DFT results

| Formula | Space group | System | experiment | Method | Remark | Result |
|---|---|---|---|---|---|---|
| TiPt₂Cu | P4/mmm | (110)-oriented surface, 9.1 Å film | - | r2SCAN | - | density of states within about 0.2 eV of the Fermi energy 0.369 states/eV per atom |
| NbWAl6 | C2/m | (010) surface, 9.7 Å film | - | r2SCAN | - | density of states within about 0.2 eV of the Fermi energy 0.281 states/eV per atom |
| Ti₃Ir₂NiIn₂Al | - | (010) film, about 13 Å thick (on the ordered crystal's own axes) | - | r2SCAN | doubtful: the average over energy may be far from the value at the Fermi level itself, and can even change the other way | density of states within about 0.2 eV of the Fermi energy 0.678 states/eV per atom |
| AgCu₄ | P4/mmm | - | - | PBEsol | - | density of states within about 0.2 eV of the Fermi energy 0.305 states/eV per atom |
| Mn₃Ge | P6₃/mmc | - | ordered moment = 2.5 μB (for Mn, roughly, at 100 K, by neutron diffraction, on a powder) | r2SCAN | - | density of states within about 0.2 eV of the Fermi energy 0.793 states/eV per atom; DOS spin polarization near EF -21.79 %; largest atomic spin magnetic moment 1.906 μ_B |
| Pd₂AuZn | - | (110) film, about 9 Å thick | - | r2SCAN | - | density of states within about 0.2 eV of the Fermi energy 0.241 states/eV per atom |
| NbWMo₂ | F4̄3m | - | - | HISS | - | density of states within about 0.2 eV of the Fermi energy 0.326 states/eV per atom; average Fermi velocity 9.364 10⁵ m/s |
| HfAuN | - | (010) film, about 10 Å thick (on the ordered crystal's own axes), with Cu for the outermost Au | - | HISS | doubtful | density of states within about 0.2 eV of the Fermi energy 0.173 states/eV per atom |
| Pd | R3̄m | (0001)-oriented surface, 6.8 Å film | - | WC | - | density of states within about 0.2 eV of the Fermi energy 2.542 states/eV per atom |
| TiW₂CrN₂ | P4mm | - | - | r2SCAN+rVV10 | - | density of states within about 0.2 eV of the Fermi energy 0.333 states/eV per atom |
| PtCoGe | P3m1 | (112̄0)-oriented surface, 4.0 Å film | - | HSE12s | - | density of states within about 0.2 eV of the Fermi energy 0.331 states/eV per atom; DOS spin polarization near EF 24.15 %; largest atomic spin magnetic moment 2.529 μ_B |
| BaMg₂Au | Cmcm | (001)-oriented surface, 8.4 Å film | - | BEEF-vdW | - | density of states within about 0.2 eV of the Fermi energy 0.646 states/eV per atom |
| MgSc₂Pd₄Sn | R3̄m | - | - | HISS | - | density of states within about 0.2 eV of the Fermi energy 0.266 states/eV per atom |
| Fe₃Co₂Pd | P4/mmm | (101)-oriented surface, 10.4 Å film | - | r2SCAN+rVV10 | - | density of states within about 0.2 eV of the Fermi energy 0.485 states/eV per atom; DOS spin polarization near EF -47.93 %; largest atomic spin magnetic moment 3.202 μ_B |
| Y3Ag2Al | P-3m1 | (10-10) surface, 4.4 Å film | - | r2SCAN | - | density of states within about 0.2 eV of the Fermi energy 1.086 states/eV per atom |
| LaPt | - | (110) film, about 13 Å thick | - | HSE06 | - | density of states within about 0.2 eV of the Fermi energy 0.476 states/eV per atom |
| Ir2In3 | P-3m1 | (0001) surface, 16.5 Å film | - | WC | - | density of states within about 0.2 eV of the Fermi energy 0.540 states/eV per atom |
| AgSn4Se5 | I4/m | (110) surface, 13.0 Å film | - | r2SCAN | - | density of states within about 0.2 eV of the Fermi energy 0.327 states/eV per atom |
| IrCo₄Al₅ | Cmmm | (100)-oriented surface, 8.1 Å film | - | r2SCAN+rVV10 | - | density of states within about 0.2 eV of the Fermi energy 0.577 states/eV per atom |
| SrZrPd₂ | P4/mmm | (110)-oriented surface, 9.6 Å film | - | r2SCAN+SOC | - | density of states within about 0.2 eV of the Fermi energy 0.687 states/eV per atom |
| W₄Mo₄Cr | Fmmm | (010)-oriented surface, 9.3 Å film | - | HSE06 | doubtful | density of states within about 0.2 eV of the Fermi energy 0.442 states/eV per atom |
| VTaNbC₃ | I4mm | (110)-oriented surface, 8.7 Å film | - | r2SCAN | - | density of states within about 0.2 eV of the Fermi energy 0.460 states/eV per atom |
| HfZrCN | I4̄m2 | - | - | OFR2 | - | density of states within about 0.2 eV of the Fermi energy 0.232 states/eV per atom |
| TiCo₅ | Cmmm | - | - | WC | - | density of states within about 0.2 eV of the Fermi energy 0.990 states/eV per atom; DOS spin polarization near EF -46.67 %; largest atomic spin magnetic moment 1.409 μ_B |